First-principles data

Task: estimate the PBEsol result for the (110) surface of Au (space group Im-3m) (9.2 Å film).
Answer: average distance from each atom to its closest neighbor 2.806 angstrom, slab thickness between the outermost nuclei 6.873 angstrom and shortest interatomic distance d_min 2.803 angstrom

Task: estimate the PBEsol result for a neutral vacant boron site (Va_B) (site 1 of 2) in AlB₃N₄ (space group Amm2) (supercell of 48 atoms).
Answer: total spin magnetic moment of the cell 3 μ_B and largest on-site spin moment 0.381 μ_B

Task: estimate the MACE-MPA-0 (machine-learned potential) result for SnSi2O6 (space group C2).
Answer: alloy formation enthalpy from the P3221 parent compounds SiO₂ and SnO₂ 5.022 meV/atom

Q: What does PET-OMAD-S (machine-learned potential) give for bcc Ba?
A: The GH is 5.35 GPa, the Young's modulus (Voigt–Reuss–Hill average) is 12.83 GPa, the c11 is 13.36 GPa, the c12 is 3.99 GPa, the c44 is 5.84 GPa and the Poisson's ratio from the Hill-averaged bulk and shear moduli is 0.199.
When it is measured, the shear modulus is 4.86 GPa, the Young's modulus is 12.8 GPa (A2, 298 K), the C11 is 12.6 GPa (single crystal), the C12 is 8 GPa (single crystal), the C44 is 9.5 GPa (300 K, inelastic neutron scattering) and the Poisson's ratio is 0.28 (bcc, polycrystal, derived from measured elastic moduli).

Q: What does PBEsol+D3 give for tetragonal SiS2 (space group I-42d) (remark: doubtful: it relaxed to a cell whose proportions differ from the given one's by over 8%)?
A: The K0 is 35 GPa.

Task: estimate the PBEsol result for hafnium at the zirconium position (Hf_Zr) in ZrMo₂ (space group I4₁/amd) ((001)-oriented, in-plane biaxial strain of -0.8%, 1 of 8 sites doped).
Answer: substitutional energy -0.09 eV

Task: estimate the AM05 result for a (010) slab of Hf₃C₂N (space group Immm) (6.8 Å thin film) (remark: doubtful: it includes the strain energy of another functional's geometry).
Answer: specific surface energy 1.91 J m⁻²

Task: estimate the r²SCAN result for a (112̄0) slab of ilmenite NaBiO₃ (5.6 Å thin film).
Answer: average distance from each atom to its closest neighbor 2.083 angstrom, slab thickness between the outermost nuclei 5.097 angstrom and shortest interatomic distance d_min 1.961 angstrom

Q: What does r2SCAN+D3(BJ) give for a freestanding sheet of SnZnSe₂ (space group R3m) (1-layer-thick film) (remark: doubtful)?
A: The ionization energy is 6.47 eV.

Task: estimate the PBEsol result for a (010) slab of Ta₂O₅ (space group Pmmn) (19.5 Å thin film).
Answer: specific surface energy 0.77 J m⁻²

Task: estimate the LDA result for TiMoN₂ (space group P3̄m1).
Answer: DOS within ~0.2 eV of EF 0.268 states/eV per atom and avg. Fermi velocity vF 3.696 10⁵ m/s

Task: estimate the HSE06 result for a (101̄0) slab of wurtzite ZnSe (10.5 Å thin film).
Answer: computed minimum direct energy gap 2.698 eV
As measured, bulk ZnSe (wurtzite, P63mc) has a band gap of 2.8 eV (300 K, direct).

Task: estimate the PBEsol result for Ge₂SnSiO₈ (space group Pm).
Answer: formation energy -1.97 eV per atom

Q: What does rev-vdW-DF2 give for MoSeTe (space group P63mc)?
A: The hole effective mass mh* harmonically averaged over directions is 1.169 m_e.

Q: What does rev-vdW-DF2 give for α-GeSe (space group Pnma)?
A: The a is 10.98 angstrom, the b-axis length is 3.885 angstrom, the lattice constant c is 4.388 angstrom, the ρ is 5.381 g/cm³, the average distance from each atom to its closest neighbor is 2.589 angstrom and the mean layer spacing is 5.488 angstrom.
In experiments on GeSe (Pnma), a = 10.833, b = 3.836, c = 4.395 Å (orthorhombic alpha-GeSe, single crystal, 250.7 K, Pnma setting, single-crystal XRD, on the paper's own axes) and the density is 5.6 g/cm³ (orthorhombic, 298 K).

Task: estimate the PBEsol result for a neutral Sb-on-As antisite in In2AsSb (space group P3m1) (36-atom cell, from the pure elements).
Answer: energy of formation 0.19 eV

Q: What does LDA give for Bi substituting for Te (next to 2 Mo and 1 Re) in MoReS2Te2 (space group Imm2) (25% Bi) (remark: doubtful: the average over energy may be far from the value at the Fermi level itself, and can even change the other way)?
A: The DOS within ~0.4 eV of EF is 0.345 states/eV per atom.

Q: What does revPBE give for a (112̄0) slab of SiC (space group P6₃/mmc) (5.7 Å thin film) (remark: doubtful)?
A: The work function Φ is 5.81 eV.
As measured, SiC (4H, P63mc) has a work function of 4.5 eV.

Q: What does PBEsol give for a slab model of the (110) surface of GaAlN₂ (~10 Å thick ({100} of the parent cubic lattice), outermost Al replaced by Y)?
A: The average distance from each atom to its closest neighbor is 2.043 angstrom, the z_max − z_min of the atomic positions is 10.33 angstrom and the distance from a substituted site to the nearest host atom in the film is 2.136 angstrom.

Task: estimate the MACE-MPA-0 (machine-learned potential) result for a (010) slab of Ru₂NiAl₃ (space group Cmmm) (18.5 Å thin film).
Answer: specific surface energy 2.13 J m⁻²

Q: What does PBEsol give for Cs₂PbCdBr₃Cl₃ (space group Pmmm)?
A: The average volume per atom is 34.3 Å³ per atom.

Task: estimate the RPBE result for a (100) film of ZrTiSi2 (about 7 Å thick (on the ordered crystal's own axes), with Ta for the outermost Ti) (remark: doubtful: the average over energy may be far from the value at the Fermi level itself, and can even change the other way).
Answer: DOS within ~0.2 eV of EF 0.621 states/eV per atom

Q: What does PBE+D3(BJ) give for a freestanding sheet of HfTe₂ (space group P3̄m1) (1-layer-thick film)?
A: The work function Φ is 4.72 eV.

Task: estimate the PBE result for a (112̄0) slab of CdCuSe₂ (space group R3m) (6.0 Å thin film).
Answer: work function Φ 5.47 eV

Q: What does PBE+D3(BJ) give for neutral sulfur on the selenium site (S_Se) in Ga₂SeS (space group P6̄m2) (supercell of 32 atoms)?
A: The computed largest gap near EF is 1.017 eV and the computed energy separation between the highest filled and lowest empty states is 1.017 eV.

Task: estimate the rev-vdW-DF2 result for a sheet of Pd2TeSe3 (space group P21) (2 layers).
Answer: average distance from each atom to its closest neighbor 2.485 angstrom, z_max − z_min of the atomic positions 5.628 angstrom and mean layer spacing 3.802 angstrom

Task: estimate the r2SCAN+rVV10 result for a (101̄0) slab of nickeline (NiAs) (6.3 Å thin film).
Answer: DOS within ~0.2 eV of EF 0.858 states/eV per atom

Task: estimate the PBE+D3(BJ) result for Hf₂Zr₂S₃Se₅ (space group P3m1).
Answer: a 3.684 angstrom and lattice constant c 23.78 angstrom

Q: What does PBE give for a (111) slab of fcc Ru (4.4 Å thin film)?
A: The DOS within ~0.2 eV of EF is 1.390 states/eV per atom.

Q: What does r²SCAN give for a neutral vacant barium site (Va_Ba) in BaPtP (space group P2₁3) (supercell of 24 atoms)?
A: The DOS within ~0.4 eV of EF is 0.368 states/eV per atom.

Task: estimate the PBE result for a (110) slab of TiSnS₄ (space group Imma) (10.0 Å thin film).
Answer: ionization energy 6.20 eV

Q: What does PBEsol give for a freestanding sheet of HfTiS₂Se₂ (space group P2/m) (1-layer-thick film)?
A: The work function Φ is 5.50 eV.